We ran r²SCAN on CaRhAlSi₂ [P4/nmm] and found that its volume is 17.6 A^3/atom.
We ran r2SCAN+rVV10 on RbBr3 [P4/mmm] and found that its volume is 40.6 A^3/atom.
We ran r²SCAN on OsSi2 [I4/mmm] (no spin) and found that its volume is 13.3 A^3/atom.
When LuCuSnS3 [Cmcm] is calculated with r²SCAN, the volume is 20.5 A^3/atom.
We ran r²SCAN on TiGa₂ [Cmcm] and found that its volume is 15.8 A^3/atom.
When K2Sn2O3 [I213] is calculated with r²SCAN, the volume is 20.9 A^3/atom. As measured, K2Sn2O3 (R-3m) has a volume of 21.28 Å³/atom (diffraction).
We ran GGA-PBEsol on Ba₃PdGa₅ [P6̄2m] and found that its volume is 27.3 A^3/atom.
We ran r²SCAN on NaZrO(PO₄) [C2/c] and found that its volume is 12.8 A^3/atom.
When CsBi(SO₄)₂ [P321] is calculated with r2SCAN+rVV10, the volume is 16.7 A^3/atom.
When Cs2NaBi [F-43m] is calculated with r2SCAN+rVV10, the volume is 41.5 A^3/atom.
When Na₂Be₂AsP [P4mm] is calculated with r²SCAN, the volume is 16.4 A^3/atom.
When Al₂VO₄(PO₄) [P1] is calculated with r²SCAN, the volume is 14.6 A^3/atom.
When Cd₅S₄Br₂ [P4̄m2] is calculated with HSE06+D3, the volume is 26.6 A^3/atom.
We ran r²SCAN on La2CdO2Se2 [P42/nmc] and found that its volume is 22.3 A^3/atom.
When HP3-silicon disulfide is calculated with r²SCAN, the volume is 22.4 A^3/atom. When SiS2 (I-42d) is measured, the volume is 21.34 Å³/atom (diffraction).
When beta-PdBi₂ is calculated with r²SCAN, the volume is 25.2 A^3/atom. Experiment gives it a volume of 24.46 Å³/atom (diffraction).